{"compound": "Ba2YTiO6 (barium yttrium titanium oxide)", "space_group": "No. 225", "method": "r2SCAN meta-GGA", "interband part of Im ε(ω) at a photon energy of 3 eV": 0.09, "interband part of Im ε(ω) at a photon energy of 5 eV": 3.8}
{"compound": "CuNi5S8", "space_group": "F-43m", "method": "r2SCAN meta-GGA", "unscreened Drude plasma frequency ħω_p [eV]": 2.34, "lowest plasmon frequency [eV]": 21.54, "plasmonic FOM (−Re ε/Im ε) at 633 nm": 0.16, "solar absorptance at zero transmittance [%]": 47, "daylight transmission at 10 nm thickness [%]": 30, "average interband ε₂ between 800 and 2500 nm": 27}
{"compound": "Ba2AgP", "space_group": "R-3m", "method": "r2SCAN+rVV10", "principal component of the electric field gradient at the phosphorus site [×10²¹ V/m²]": 1.25, "P-site field-gradient asymmetry parameter": 0.00}
{"compound": "SrPd2Sb (strontium palladium antimonide)", "space_group": "No. 166", "method": "r2SCAN meta-GGA", "plasma frequency ωp [eV]": 4.86, "rms band velocity at the Fermi level [×10⁵ m/s]": 6.96, "ρ0 × λ [×10⁻¹⁶ Ω m²]": 16.7, "min. plasma freq. [eV]": 1.37, "Drude plasma energy (maximum over directions) [eV]": 5.87, "product of bulk resistivity and mean free path (ρ0λ) along the optimal axis [×10⁻¹⁶ Ω m²]": 11.7}
{"compound": "Sc-Mo-Ru compound Sc3MoRu4", "space_group": "No. 166", "method": "r2SCAN meta-GGA", "remark": "metallic, and in good metals electrons carry most of the heat", "Pugh's ratio B/G": 2.03, "compressional wave velocity [km s⁻¹]": 6.06, "transverse acoustic velocity [km s⁻¹]": 3.31, "average sound velocity [km s⁻¹]": 3.69, "θ_Debye [K]": 437, "minimum lattice thermal conductivity [W/mK]": 1.1}
{"compound": "Er-Zn compound ErZn12", "space_group": "No. 139", "method": "r2SCAN meta-GGA", "reflectance at 450 nm [%]": 72, "reflectance at 550 nm [%]": 66, "reflectance at 633 nm [%]": 61, "reflectance at 650 nm [%]": 60}
{"compound": "Y3NiAl3Ge2 (yttrium nickel aluminum germanide)", "space_group": "No. 189", "method": "r2SCAN meta-GGA", "DOS at EF [per eV per atom]": 0.46}
{"compound": "CuRe2O8 (copper rhenium oxide)", "space_group": "No. 2", "method": "r2SCAN+U+rVV10", "m(Cu) [μ_B]": 0.76}
{"compound": "TiTeSe", "space_group": "No. 156", "method": "r2SCAN+rVV10", "interband part of Im ε(ω) at a photon energy of 3 eV": 8.7, "interband part of Im ε(ω) at a photon energy of 5 eV": 4.8}
{"compound": "La5Ge3Se", "space_group": "No. 193", "method": "r2SCAN meta-GGA", "atomic volume [Å^3/atom]": 29}
{"compound": "NiPS", "space_group": "No. 14", "method": "r2SCAN meta-GGA", "atomic volume [Å^3/atom]": 15, "experimental value": "NiPS (P213): volume = 14.16 Å³/atom (diffraction)"}
{"compound": "La2Ni4GeSi3", "space_group": "No. 115", "method": "r2SCAN meta-GGA", "DOS at EF [per eV per atom]": 0.64}